PET-OMat-S (machine-learned potential) run on Al₄NiCo₅Ta₂ [I4/mmm, No. 139] finished: volume = 12.5 Å³/atom
MACE-MPA-0 (machine-learned potential) run on Ti4Ni3 [P6/mmm] finished: volume = 13.8 Å³/atom
TM run on BiIn₄As₂Sb [P4̄m2, No. 115] finished: volume = 31.9 Å³/atom
DFT (PBEsol) run on Co₆Mn [C2/m, No. 12] (remark: doubtful) finished: volume = 10.3 Å³/atom
SevenNet-0 (machine-learned potential) run on Mg2Pb3Se3S2 [Imm2] finished: volume = 25.3 Å³/atom
GFN1-xTB (tight binding) run on Ti₅ScN₆ [C2/m, No. 12], at a pressure of 4 GPa finished: volume = 9.1 Å³/atom
MACE-MPA-0 (machine-learned potential) run on SiC [P3m1], -1% biaxial strain in the (11-20) plane finished: volume = 10.4 Å³/atom; vs observed: unstrained SiC (24-layer polytype, R3m): volume 10.37 Å³/atom (diffraction)
HSE06+D3(BJ) run on selenium [R3̄m, No. 166], at a pressure of 2 GPa finished: volume = 22.6 Å³/atom; vs observed: Se (P21/c) at ambient pressure: volume 28.47 Å³/atom (173 K, diffraction)